According to GGA-PBEsol, the (110) surface of zirconium titanium nitride ZrTiN₂ in P4/mmm, tetragonal (4.4 Å film) has a work function of 2.53 eV.
According to WC, a (111) film of Ag (about 9 Å thick, with Fe for the outermost Ag) has a work function of 4.41 eV.
At the RPBE level, the (100) surface of scandium indium nitride Sc₅InN₆ in C2/m, monoclinic (4.8 Å film) shows a work function of 3.01 eV.
At the RPBE level, the (110) B2 nickel monoaluminide surface in Pm3̄m, cubic (12.1 Å film) shows a work function of 4.65 eV. Experimentally, the (110) surface of NiAl (Pm-3m) has a work function of 4.8 eV (single crystal, (110) face).
According to r²SCAN, the (001) rock salt zirconium mononitride surface in Fm3̄m, cubic (15.9 Å film) has a work function of 2.12 eV. Measurements on ZrN (Fm-3m) find a work function of 3.9 eV.
At the r²SCAN level, the (100) surface of Pt-Cu compound PtCu₅ in C2/m, monoclinic (15.7 Å film) shows a work function of 4.49 eV.
At the GGA-PBEsol level, the (101̄0) C14 Laves phase CaLi₂ surface in P6₃/mmc, hexagonal (5.3 Å film) shows a work function of 2.86 eV.
According to rev-vdW-DF2, the (010) surface of CoNiGe2 in Pmc21 (17.9 Å film) has a work function of 4.66 eV.